Calculated properties

When CuGaO2 (copper(I) gallium oxide) (Cmc21, #36) is calculated with r2SCAN+rVV10 (remark: doubtful: it includes the strain energy of another functional's geometry), the formation energy is -1.23 eV atom⁻¹.
We ran PBE on HfZrN2 (Pmma, #51) (biaxially strained by -1.2% in the (010) plane) and found that its cell volume per atom is 11.7 Å³ per atom.
We ran PET-OMat-S (machine-learned potential) on an isolated sheet of NbMoSe4 and found that its formation energy is -0.76 eV atom⁻¹.
When Pb2ScTaO6 (lead scandium tantalum oxide) (Amm2, #38) is calculated with r2SCAN, the formation energy is -2.58 eV atom⁻¹.
When ferroelectric lithium metatantalate (+1% uniaxial deformation along [11-20]) is calculated with PET-MAD-S 1.6 (machine-learned potential), the cell volume per atom is 10.5 Å³ per atom. Measurements on unstrained LiTaO3 (R3c) find a volume of 10.57 Å³/atom (293 K, diffraction).
When GeSiN2O (P21) is calculated with PBE (remark: doubtful), the m_h* (harmonic average over directions) is 7.569 m0.
We ran PBE on TiNbCo4Al2 (P-4m2, #115) (biaxially strained by -1% in the (001) plane) (remark: doubtful: the average over energy may be far from the value at the Fermi level itself, and can even change the other way) and found that its electronic DOS in a window of about ±0.2 eV centered on the Fermi energy is 0.901 states/eV per atom.
We ran LDA on 4H-tin(IV) selenide and found that its C44 is 13.25 GPa.